First-principles data

- TaWN2 (11-20) surface in #156, 6.1 Å film: DFT (PBEsol) (remark: doubtful: the gap is so narrow that the bands may be crossed or inverted) theoretical Eg (direct) 0.090 eV
- InGaAlP3 in #156: revPBE theoretical Eg (direct) 1.116 eV
- alpha-quartz GeO2 (0001) surface in #154, 9.6 Å film: DFT (LDA) theoretical Eg (direct) 3.440 eV; vs measured: bulk GeO2 (hexagonal, quartz type, P3121): band gap 6.6 eV
- HfSnS4 in C2/m, sheet, 2 layers: DFT (LDA) (remark: doubtful: the gap is so narrow that the bands may be crossed or inverted) theoretical Eg (direct) 0.656 eV
- rock-salt MgO (001) surface, 6.3 Å film: DFT (PBE) theoretical Eg (direct) 3.555 eV; vs measured: bulk MgO (Fm-3m): band gap 7.8 eV
- Ga2TeSe in #160, atomically thin sheet, 4 layers: HSE06@PBE theoretical Eg (direct) 1.023 eV; vs measured: GaTe0.5Se0.5 (alloy, monoclinic, C2/m): band gap 1.8 eV (nanostructure, photoluminescence)
- Ga2Te5 in I4/m, (100) surface, 11.8 Å film: DFT (PBEsol) theoretical Eg (direct) 1.064 eV; vs measured: Ga2Te5 (I4/m): smallest direct gap 1.36 eV (film, optical absorption corrected for scattering)
- vacancy-ordered double perovskite Cs2SnCl6 (111) surface, 11.9 Å film: PBE+D3 theoretical Eg (direct) 2.502 eV; vs measured: bulk Cs2SnCl6 (Fm-3m): optical gap 4.53 eV (powder, diffuse reflectance)
- orthorhombic GeS, atomically thin sheet, 3 layers: PBE0@PBE theoretical Eg (direct) 2.652 eV; vs measured: bulk GeS (Pnma): smallest direct gap 1.7 eV (single crystal, 20 K, photoreflectance)
- trigonal Te (10-11) surface, 9.5 Å film: HSE03 (remark: doubtful: the step to a band edge, which was taken from another method's bands, may not hold here) theoretical Eg (direct) 0.340 eV; vs measured: bulk Te (P3121): band gap 0.34 eV (crystalline Te)
- GaAlN2 (11-20) surface in #160, 4.7 Å film: PBE+D4 theoretical Eg (direct) 1.472 eV
- BaLa2HfO6, (001) film, about 9 Å thick (on the ordered crystal's own axes), with Bi for the outermost La: HSE06@PBE theoretical Eg (direct) 4.333 eV
- SiO2 (110) surface in #82, 18.8 Å film: DFT (PBE) theoretical Eg (direct) 3.799 eV; vs measured: bulk SiO2 (P42/mnm): optical gap 8.75 eV (single crystal, 290 K, optical absorption threshold)
- NbP (110) surface in #109, 8.2 Å film: DFT (r2SCAN) (remark: doubtful: the gap is so narrow that the bands may be crossed or inverted) theoretical Eg (direct) 0.223 eV
- Ga2AlP2As (010) surface in #8, 3.9 Å film: PBE0@PBE theoretical Eg (direct) 3.475 eV
- Li2TaNbO6 in R-3, (11-20) surface, 5.2 Å film: WC (remark: doubtful: the cells may differ in a second way, such as a distortion that only some of them made, so their differences needn't come from the stated change) theoretical Eg (direct) 3.520 eV
- wurtzite MgSe (11-20) surface, 4.2 Å film: DFT (PBEsol) theoretical Eg (direct) 3.214 eV; vs measured: bulk MgSe (zincblende, F-43m): band gap 4.0 eV
- MgZnO2 (11-20) surface in #160, 8.1 Å film: HSE06@PBE theoretical Eg (direct) 3.766 eV; vs measured: MgZnO2 (alloy, P63mc): band gap 4.5 eV (film)
- chalcopyrite CuAlTe2 (110) surface, 6.4 Å film: hybrid DFT (HSE06) theoretical Eg (direct) 0.914 eV; vs measured: bulk CuAlTe2 (I-42d): band gap 2.06 eV
- MoSTe in Cm, sheet, 2 layers: HSE06@PBE theoretical Eg (direct) 1.599 eV
- CaF2 (111) surface in #225, 9.6 Å film: WC theoretical Eg (direct) 6.872 eV; vs measured: bulk CaF2 (Fm-3m): smallest direct gap 12.1 eV (far-UV reflectance)
- ScGaO3 in R-3: DFT (LDA) theoretical Eg (direct) 4.136 eV
- SnS (110) surface in #62, 7.5 Å film: HSE06@PBE theoretical Eg (direct) 1.635 eV; vs measured: bulk SnS (orthorhombic alpha, Pnma): smallest direct gap 1.5 eV
- BaSeS in Cc: PBEsol+D3(BJ) theoretical Eg (direct) 1.061 eV
- ZnHgSSe (11-20) surface in #160, 6.1 Å film: PBE0@PBE theoretical Eg (direct) 2.942 eV
- wurtzite MgTe (10-10) surface in #186, 4.0 Å film: PBE+D3(BJ) theoretical Eg (direct) 3.002 eV; vs measured: bulk MgTe (β, wurtzite, P63mc): band gap 3.49 eV (direct)
- CdHgS2 in #156: PW91 theoretical Eg (direct) 0.346 eV
- polar orthorhombic HfO2 (100) surface in #29, 7.8 Å film: HSE06@PBE theoretical Eg (direct) 5.944 eV; vs measured: bulk HfO2 (monoclinic, P21/c): smallest direct gap 5.61 eV (powder, 300 K, diffuse reflectance)
- PbSn3O8 in Cmmm, (010) surface, 6.9 Å film: PBEsol0 theoretical Eg (direct) 2.384 eV
- BaSrO2 in #123: optB88-vdW theoretical Eg (direct) 2.333 eV
- MgCdSe2 (11-20) surface in #156, 4.3 Å film: PBE+D3 theoretical Eg (direct) 2.591 eV
- TaNbO5 (010) surface in #11, 9.6 Å film: DFT (LDA) theoretical Eg (direct) 1.929 eV